First-principles data

Pd2AgAs in P4/mmm by r2SCAN → average volume per atom 16.0 Å³ per atom
MgIn2S4 in Imma by r2SCAN → average volume per atom 22.2 Å³ per atom; vs expt.: MgIn2S4 (Fd-3m): volume = 21.80 Å³/atom (diffraction)